Simulation summary

In2AlAsP3H3 (Cmc2_1); HSEsol; ε(0) 9
monoclinic ZnWO4; r2SCANh; ε(0) 17; vs measured: static permittivity 15 (microwave permittivity)
Mg4SnW2O12 (R-3); r²SCAN; ε(0) 20
ordered ScTa0.1Nb0.9O4 (C2); r²SCAN; ε(0) 90
Lu2O3 (C2/m); PBE0; ε(0) 15; vs measured: Lu2O3 (Ia-3): static permittivity 12.9 (polycrystal, 298 K)
Sc4Hf3O12 (P-1); r²SCAN; ε(0) 24
Bi2Sn2O7 (P2_12_12_1); r2SCANh; ε(0) 25
TaO(AsO4) (Cmc2_1); r²SCAN; ε(0) 15
Bi2GeTe4 (R-3m); r2SCAN+rVV10; ε(0) 419
HfVF6 (Fm-3m); PBEsol+U; ε(0) 5
Hf3CO4 (Cmcm); r²SCAN; ε(0) 16
YAM (Y4Al2O9); r2SCAN0; ε(0) 13
TiV2O7 (C2); r2SCAN+U; ε(0) 25
brannerite-type MgV2O6; r2SCAN+U; ε(0) 15
ordered W1.5Mo1.5S10 (Pm); r2SCAN+rVV10; ε(0) 8
ordered Ge0.5Si0.5As (Cm); r²SCAN; ε(0) 9